## HfVSi2O7 in C2
PBEsol results
Hill-averaged shear modulus G$_H$: 67.82 GPa
E$_{VRH}$: 178.4 GPa
maximum atom-resolved spin moment: 2.284 Bohr magnetons
Voigt-Reuss-Hill Poisson ratio ν$_{VRH}$: 0.315
longitudinal wave velocity of the polycrystalline aggregate: 6.936 km/s
polycrystalline transverse sound velocity: 3.605 km/s

## Cu2HgGeSe2Te2 in Fmm2, +1.6% biaxial strain in the (010) plane
r2SCAN results
lattice parameter a: 8.614 Å
cell parameter along the b axis: 8.417 Å
c: 11.68 Å
calculated density: 6.383 g/cm3
average nearest-neighbor distance: 2.521 Å
shortest bond length from Te to its first coordination sphere: 2.576 Å

## Ta$_2$InC in P6$_3$/mmc
rev-vdW-DF2 results
DOS within ~0.2 eV of E$_F$: 0.404 states/eV per atom

## Mg2SiTe4 in I-42m
GAM results
E$_f$: -0.25 eV per atom

## MgScCoNi$_3$ in R3m
r2SCAN+rVV10 results
net magnetization: 0.38 μ_B/atom

## W$_2$AlRh in Pmm2
PET-OMat-S (machine-learned potential) results
remark: without LO-TO splitting
highest Γ-point phonon frequency: 324 1/cm

## CuSb in Fm-3m
HSE06 results
average volume per atom: 19.7 Å³/atom

## Ta$_2$W$_4$Mo in R-3m
HSE06 results
average volume per atom: 16.3 Å³/atom

## Ba$_2$ZnIn in Fm-3m
r2SCAN results
average volume per atom: 36.7 Å³/atom

## wurtzite GaP, -0.75% (11-20) biaxial strain
r2SCAN results
ΔE vs. the undeformed cell: 1.521 meV atom⁻¹
average in-plane stress (tensile positive): -1.474 GPa

## ilmenite-type MgGeO3 in R-3
PET-OMat-S (machine-learned potential) results
average volume per atom: 10.1 Å³/atom
expt.: volume 9.67 Å³/atom (diffraction)

## Al$_5$P$_4$As in Imm2
PET-OMat-S+D3(BJ) (machine-learned potential) results
remark: without LO-TO splitting
highest Γ-point phonon frequency: 454 1/cm

## ZrSiC$_2$ in Pmn2$_1$
BEEF-vdW results
E$_f$: -0.20 eV per atom

## Zr$_8$Fe$_3$Ni in P422
LDA results
E$_f$: -0.24 eV per atom

## Tl$_2$H$_2$I$_3$Br in Fmm2
HISS results
calculated band gap E$_g$: 2.95 eV

## Li2MgH4 in I4/mmm
PBEsol results
calculated density: 0.975 g/cm3
average nearest-neighbor distance: 1.820 Å
lattice parameter a: 3.671 Å
c: 10.67 Å
mean distance d$_{avg}$ of the 9 nearest atoms from the Li site: 2.449 Å

## antiperovskite Lu3AlC in Pm-3m
SevenNet-l3i5 (machine-learned potential) results
minimum optical phonon frequency ω$_{min}$ at the Γ point (imaginary modes negative): 76.04 1/cm

## YZr2Al6 in P6/mmm
r2SCAN results
DOS within ~0.2 eV of E$_F$: 0.319 states/eV per atom

## Rb$_2$CdHgSb$_2$ in P-6m2
PET-MAD-S 1.6 (machine-learned potential) results
E$_f$: -0.49 eV per atom

## Li$_2$RaSnSe$_4$ in I-42m
PET-MAD-S 1.6 (machine-learned potential) results
Hill-averaged shear modulus G$_H$: 14.34 GPa
E$_{VRH}$: 38.08 GPa
single-crystal elastic constant C11: 57.10 GPa
single-crystal elastic constant C12: 27.00 GPa
single-crystal elastic constant C13: 28.91 GPa
single-crystal elastic constant C33: 48.61 GPa

## ScGeTe$_3$ in P-31m
r2SCAN+D3(BJ) results
remark: without LO-TO splitting
highest Γ-point phonon frequency: 299 1/cm

## ZnHfO3 in R-3
PBEsol results
minimum optical phonon frequency ω$_{min}$ at the Γ point (imaginary modes negative): 107.2 1/cm
mean clamped-ion dielectric constant: 4.774
lattice thermal conductivity (κ$_{xx}$ + κ$_{yy}$ + κ$_{zz}$)/3 at 300 K: 4.454 W/(m·K)
lattice thermal conductivity perpendicular to the c axis at 300 K: 4.698 W/(m·K)
c-axis phonon thermal conductivity κ$_{ph}$ at T = 300 K: 3.966 W/(m·K)
directionally averaged lattice thermal conductivity at 300 K without isotope scattering: 4.468 W/(m·K)

## MnO in Cmc21
r2SCANh results
remark: doubtful: it relaxed to a cell whose proportions differ from the given one's by over 8%
maximum atom-resolved spin moment: 4.179 Bohr magnetons
expt.: MnO (Fm-3m): ordered moment 4.79 μB (for Mn)

## NaSr$_2$InI$_2$Br$_4$ in P1
DD-r2SCANH results
calculated smallest direct gap: 5.333 eV